* Ba(OH)Cl·2H2O (space group Amm2): r²SCAN+rVV10 V/N 13.2 Å³ per atom
* Sn2(PO4)I (space group Ama2): r²SCAN+rVV10 V/N 20.3 Å³ per atom
* Pb2TiTcO6 (space group Pma2): r²SCAN V/N 12.6 Å³ per atom
* LiTbMgHg4 (space group I-4m2): GGA-PBEsol V/N 20.7 Å³ per atom
* potassium trifluorostannate(II) (KSnF3) (space group Pnma), spin polarisation off: r²SCAN V/N 18.7 Å³ per atom [lab value: KSnF3 (P-1): volume 19.00 Å³/atom (293 K, diffraction)]
* TcNiP (space group Pnma): r²SCAN V/N 11.8 Å³ per atom
* Ca2Mg2Pd6Pt3Al6 (space group R-3m): GGA-PBE V/N 17.3 Å³ per atom
* MnFeO4 (space group I-4): r²SCAN+U V/N 17.3 Å³ per atom
* Al3BO6 (space group P2_1): HSE06 V/N 8.2 Å³ per atom
* CsFeRuAs2 (space group P4/nmm): r²SCAN V/N 24.4 Å³ per atom
* Ni4BeB (space group P4/nbm): r²SCAN V/N 8.8 Å³ per atom
* Na2Ag4SeS2 (space group P3m1): r²SCAN V/N 21.6 Å³ per atom
* RbAuSe (space group Pmma): r²SCAN V/N 32.5 Å³ per atom [lab value: RbAuSe (Cmcm): volume 31.76 Å³/atom (diffraction)]
* GdRhZn (space group Pnma): r²SCAN V/N 18.9 Å³ per atom
* Rh8Hg2Cd3Sn3 (space group Pm-3m): r²SCAN V/N 16.4 Å³ per atom
* Rb2Y2SnSe5 (space group P2_1/m): r²SCAN+rVV10 V/N 32.7 Å³ per atom
* SrHg3F8 (space group Pm-3m): PBE0 V/N 14.8 Å³ per atom
* LuZrCN (space group P4/mmm): r²SCAN V/N 13.1 Å³ per atom
* S18Cl2 (space group C2): r²SCAN+D4 V/N 27.8 Å³ per atom
* Sr2V2O5 (space group P4/mmm): r²SCAN V/N 12.6 Å³ per atom
* Li2MgS2 (space group P4_2/nmc): r²SCAN V/N 18.3 Å³ per atom
* PaTi2Si2C (space group P4/mmm): r²SCAN V/N 15.7 Å³ per atom
* SrFeH8 (space group P2_1/m), spin polarisation off: GGA-PBE V/N 8.3 Å³ per atom
* molybdenum pentachloride (MoCl5) (space group C2/m): GGA-PBE V/N 33.1 Å³ per atom
* RbNaAu5 (space group R-3m): r²SCAN V/N 26.9 Å³ per atom
* K2CuMnBr6 (space group P4/mbm): r²SCAN+U+rVV10 V/N 27.3 Å³ per atom
* NaAg2F4 (space group I4/mmm): r²SCAN V/N 14.2 Å³ per atom
* WO2Cl (space group C2/m): r²SCAN V/N 18.1 Å³ per atom
* Zr2Ir (space group Fd-3m): r²SCAN V/N 20.3 Å³ per atom
* CaCd(CO3)2 (space group R-3): r²SCAN V/N 11.9 Å³ per atom
* NaTlTe2 (space group I4/mcm): r²SCAN+rVV10 V/N 31.1 Å³ per atom
* U2Os3Si (space group P6_3/mmc): r²SCAN V/N 16.9 Å³ per atom